HSE06 gives Lu2Si2O7 (C2/m) (at 1.5 GPa) a volume per atom of 12.5 A^3/atom. As measured, Lu2Si2O7 (C2/m) at ambient pressure has a volume of 12.51 Å³/atom (293 K, diffraction).

LDA gives Au5Al (P4/mmm) a volume per atom of 16.4 A^3/atom.

PBEsol predicts that tetragonal Sr₂Pt₃ZnSb₄ (#115) has a volume per atom of 23.1 A^3/atom.

r²SCAN+D3(BJ)-ATM gives orthorhombic C₃H₇NO₂Se (#19) a volume per atom of 9.6 A^3/atom.

PBEsol predicts that elpasolite Cs₂NaTbCl₆ has a volume per atom of 30.4 A^3/atom.

PET-MAD-S 1.6 (machine-learned potential) gives Hg4S2SeTe (I-42m) a volume per atom of 29.2 A^3/atom.

HSE06+D3 gives trigonal Sb₂Te₃ (#164) (uniaxial strain ε = +1% along [11̄00]) a volume per atom of 33.1 A^3/atom. As measured, unstrained Sb2Te3 (R-3m) has a volume of 31.24 Å³/atom (diffraction).

PET-MAD-S 1.6 (machine-learned potential) predicts that monoclinic Rb₂CaMgSb₂ (#11) has a volume per atom of 37.3 A^3/atom.

PET-MAD-S 1.6 (machine-learned potential) gives PbCdSTe (R3m) a volume per atom of 34.8 A^3/atom.

HSE06+D3(BJ) predicts that monoclinic ZrTiSe₄ (#10) has a volume per atom of 22.0 A^3/atom. Experimentally, ZrTiSe4 (P2/m) has a volume of 23.13 Å³/atom (diffraction).

r2SCAN predicts that M'-LuTaO4 (P2/c) (-0.75% biaxial strain in the (010) plane) has a volume per atom of 11.9 A^3/atom. In the lab, unstrained LuTaO4 (P2/c) shows a volume of 11.92 Å³/atom (diffraction).

r2SCAN predicts that trigonal MgLaNi₂Ga₂ (#164) has a volume per atom of 18.0 A^3/atom.